Computed values

Crystal	Symmetry	System	Theory	Remark	Result	expt.
AgLi<sub>2</sub>Sb	Amm2	-	DFT (r2SCAN)	-	volume 25 Å³/atom	AgLi2Sb (F-43m): volume = 17.83 Å³/atom (diffraction)
Rb2CrV4O13	C2	-	DFT (r2SCAN)	-	largest spin moment on one atom 1.860 μB	-
Ga<sub>2</sub>In<sub>3</sub>As<sub>3</sub>Sb<sub>2</sub>	Imm2	uniaxial strain ε = +3% along [010]	DFT (r2SCAN)	-	energy relative to the unstrained cell 6.058 meV/atom; uniaxial stress, positive in tension 2.260 GPa	-
La<sub>2</sub>OS<sub>2</sub>	P4/nmm	-	HSE06+D3(BJ)	without LO-TO splitting	highest zone-center phonon 523 cm-1	-
HfSc2Cu	P4/mmm	-	PET-OMat-S (machine-learned potential)	-	formation energy -0.1 eV/atom	-
InCoRuZr	F-43m	-	DFT (PBEsol)	-	density of states within about 0.2 eV of the Fermi level 0.186 states/eV per atom; mean Fermi velocity 3.319 10⁵ m/s; shear modulus (Hill average) 86.43 GPa; Young's modulus (Hill average) 224.3 GPa; elastic constant C11 289.7 GPa; elastic constant C12 132.4 GPa	-
KSrAs	P4/nmm	-	hybrid DFT (HSE06)	-	computed band gap 1.5 eV	-
In<sub>2</sub>Au<sub>4</sub>Ba<sub>3</sub>	C2/m	uniaxial strain ε = -0.8% along [010]	DFT (r2SCAN)	-	longest distance from Ba to its first shell of neighbours 4.001 Å; mean transverse strain 0.392 %	-
Ni<sub>2</sub>PdCoSi<sub>4</sub>	Pm	(001) in-plane biaxial strain of +1.5%	LAK	-	density of states within about 0.2 eV of the Fermi level 0.247 states/eV per atom	-
ZnRbP	P-6m2	-	PET-MAD-S 1.6 (machine-learned potential)	-	bulk modulus 41 GPa	-
Ga<sub>5</sub>AlCu<sub>2</sub>La<sub>2</sub>	Amm2	uniaxial strain ε = -1.2% along [001]	DFT (PBEsol)	-	density of states within about 0.2 eV of the Fermi level 0.355 states/eV per atom; energy relative to the unstrained cell 0.838 meV/atom; uniaxial stress, positive in tension -1.094 GPa	-
Ag<sub>2</sub>O	Pnma	-	DFT (r2SCAN)	-	density of states within about 0.4 eV of the Fermi level 0.213 states/eV per atom	-
TiMnTe4	P-3m1	+3% biaxial strain in the (0001) plane	vdW-DF-cx	-	magnetic moment 0.5 μB/atom	-
Cu<sub>3</sub>Zn<sub>3</sub>S<sub>5</sub>Se	P1	-	DFT (PBEsol)	-	density of states within about 0.4 eV of the Fermi level 0.553 states/eV per atom	-
Sn<sub>2</sub>PdBa	Cmcm	-	DFT (PBEsol)	-	volume 27 Å³/atom	-
VO<sub>2</sub>	Fmm2	-	SOGGA	-	density of states within about 0.2 eV of the Fermi level 0.576 states/eV per atom; mean Fermi velocity 1.743 10⁵ m/s; spin polarisation near the Fermi level -64.51 %; largest spin moment on one atom 0.515 μB	-
Fe<sub>2</sub>Hf	Fd-3m	AFM ↑↑↓↓	r²SCAN+SOC	-	computed band gap 0.0 eV	-
Al<sub>2</sub>In<sub>2</sub>BP<sub>5</sub>	Cm	-	PET-MAD-S 1.6 (machine-learned potential)	-	lowest optical phonon at the zone centre (negative if imaginary) 64.15 cm⁻¹	-
Ag<sub>3</sub>Ni<sub>2</sub>Y<sub>3</sub>	P-62m	-	DFT (PBEsol)	-	volume 20 Å³/atom	-
In4Bi	P-3m1	-	DFT (PBEsol)	-	density of states within about 0.2 eV of the Fermi level 0.420 states/eV per atom	-
TaNiCo<sub>8</sub>Nb<sub>2</sub>	P3m1	-	DFT (r2SCAN)	-	density of states within about 0.4 eV of the Fermi level 1.114 states/eV per atom; spin polarisation near the Fermi level -30.56 %; largest spin moment on one atom 1.565 μB	-
Ag<sub>3</sub>Te<sub>6</sub>BrCl<sub>2</sub>	P1	external pressure of 1.5 GPa	DFT (PBEsol)	-	volume 27 Å³/atom	-
Nb3VAs4Te4	C2	at 2 GPa	DFT (PBEsol)	-	magnetic moment 0.0 μB/atom	-
CuLaOTe	P4/nmm	-	DFT (PBEsol)	doubtful	static dielectric constant 20	-